Simulation summary

Experimentally, GaP (P63mc) has a band gap of 2.19 eV (nanostructure, film, 10 K, photoluminescence excitation). RPBE+D3 gives 2H-GaP a calculated smallest direct gap of 1.547 eV.

In the lab, bulk S2W (P63/mmc) shows a smallest direct gap of 2.0 eV (300 K, A exciton transition energy, exciton binding not added). PBE0@PBE gives a nanosheet of 2H-S2W [P6_3/mmc, #194] (3 layers) a calculated smallest direct gap of 2.989 eV.

vdW-DF2 predicts that a nanosheet of MoTe4W [Cm, #8] (4 layers) has a calculated smallest direct gap of 0.887 eV.

LDA predicts that a nanosheet of PtSeTe [P3m1, #156] (1 layer) has a calculated smallest direct gap of 1.217 eV.

HSE06 gives AlN2Y(11-20) [R-3m, #166] (4.8 Å film) a calculated smallest direct gap of 1.331 eV.

PBE predicts that BaFNSr(11-20) [R3m, #160] (7.7 Å film) has a calculated smallest direct gap of 0.675 eV.

HSE03 gives AlGa4P5(11-20) [R3m, #160] (7.7 Å film) a calculated smallest direct gap of 2.158 eV.

PBEsol gives FNZr(110) [F-43m, #216] (7.3 Å film) a calculated smallest direct gap of 3.348 eV.